How well do first-principles methods describe fluorapatite (Ca5(PO4)3F)?

Electronic dielectric constant: calculated: r²SCAN 2.76; HSE06 2.67; r2SCAN shifted to the HSE06 gap 2.72 | measured: 2.66 (apatite, in the basal plane)
Debye temperature: calculated: r²SCAN 535 K | measured: 550 K (calorimetric, low-temperature heat capacity)